Na₂ZnSn₂S₆ (space group Fdd2) | GGA-PBEsol | lattice parameter a: 12.979 Å | b: 23.408 Å | cell parameter along the c axis: 7.263 Å [measured: a = 12.951, b = 23.58, c = 7.285 Å (293 K, diffraction, on the paper's own axes)]
SbF3 (space group Ama2) | PET-OMat (a learned potential that was trained on PBE), at its own relaxed structure and not DFT's | formation enthalpy: -2.3 eV per atom [measured: formation enthalpy = -915.5 kJ/mol (orthorhombic, 298 K)]
sulvanite Cu₃NbS₄ | SCAN | volume per atom: 20 Å^3/atom [measured: volume = 20.80 Å³/atom (294 K, diffraction)]
CsB3O5 (space group P212121) | HSE | formation enthalpy: -2.5 eV per atom